* V$_{5}$B$_{2}$Si T2 phase, under uniaxial strain of +3% in the [110] direction: MACE-MPA-0 (machine-learned potential) cell volume per atom 11.5 Å³ per atom [experimental value: unstrained V5B2Si (I4/mcm): volume 11.38 Å³/atom (diffraction)]
* tetragonal carbon dioxide (space group P4$_{2}$/mnm, No. 136): SevenNet-l3i5 (machine-learned potential) cell volume per atom 10.5 Å³ per atom [experimental value: CO2 (Pa-3): volume 14.82 Å³/atom (150 K, diffraction)]
* Nb4AsP3 (space group Cm): DFT (PBE) cell volume per atom 16.4 Å³ per atom
* orthorhombic ordered Zr$_{0.75}$Ti$_{0.25}$S$_{2}$ (space group Pmm2, No. 25): SevenNet-0 (machine-learned potential) (remark: doubtful: it relaxed to a cell whose proportions differ from the given one's by over 8%) cell volume per atom 26.9 Å³ per atom
* monoclinic HfTaSiGe (space group Pm, No. 6): MACE-MPA-0 (machine-learned potential) cell volume per atom 16.7 Å³ per atom
* Cd2SSe (space group P-4m2), -2% uniaxial strain along [100]: Stillinger-Weber (force field) cell volume per atom 25.9 Å³ per atom
* tetragonal AgIn$_{2}$N (space group P4/mmm, No. 123): PBE+D3(BJ) cell volume per atom 24.8 Å³ per atom
* tetragonal Ba$_{3}$TaTi$_{2}$O$_{9}$ (space group P4/mmm, No. 123), under uniaxial strain of +2% in the [110] direction: MACE-MPA-0 (machine-learned potential) cell volume per atom 13.8 Å³ per atom
* Bi2S3 (space group R-3m), -1.5% biaxial strain in the (0001) plane: r2SCAN+D4 cell volume per atom 25.9 Å³ per atom [experimental value: unstrained Bi2S3 (Pnma): volume 24.91 Å³/atom (diffraction)]
* ZB indium phosphide: PW91 cell volume per atom 26.2 Å³ per atom [experimental value: volume 25.27 Å³/atom (diffraction)]
* triclinic Na$_{6}$AsPS$_{4}$Se$_{4}$ (space group P1, No. 1), +0.5% biaxial strain parallel to (001): DFT (PBEsol) cell volume per atom 22.7 Å³ per atom
* Ga2PAs (space group Pmc21), +2.4% uniaxial strain along [010]: DFT (PBE) cell volume per atom 22.5 Å³ per atom